Simulation summary

- trigonal Al4Ga4TeSe7 (space group P3m1), biaxial ε∥ = +0.75%, (0001) plane: r2SCAN+D3(BJ) calculated band gap 1.14 eV
- rhombohedral MoRuN2 (space group R-3m), using the TiMoN2 cell parameters: LDA (VWN) density of states within about 0.2 eV of the Fermi level 0.960 states/eV per atom, mean Fermi velocity 3.205 10⁵ m/s
- orthorhombic CoCu (space group Pmma): SevenNet-l3i5 (machine-learned potential) shear modulus (Hill average) 59.34 GPa, Young's modulus (Hill average) 161.7 GPa, Poisson's ratio (Hill average) 0.363, longitudinal speed of sound in a polycrystal 5.577 km/s, transverse speed of sound in a polycrystal 2.588 km/s, elastic Debye temperature 384.7 K
- monoclinic C30H18 (space group C2/c), P = 4 GPa: HSE06+D3 calculated smallest direct gap 1.503 eV
- Ga5NAs3Sb (space group Cm), on the lattice of In5NAs3Sb: HSE06 calculated band gap 0.00 eV
- Fe2Al3Ga (space group C2), on the lattice of Ru2Al3Ga: WC (remark: doubtful: the gap is so narrow that the bands may be crossed or inverted) calculated smallest direct gap 0.540 eV
- cubic CsPbBr3 (space group Pm-3m), -0.5% uniaxial strain along [110]: r2SCAN volume 41.9 Å³/atom [observed: unstrained CsPbBr3 (Pm-3m): volume = 40.45 Å³/atom (diffraction)]
- wurtzstannite ZnCu2SiSe4: BEEF-vdW (remark: doubtful: it includes the strain energy of another functional's geometry) formation energy -0.38 eV/atom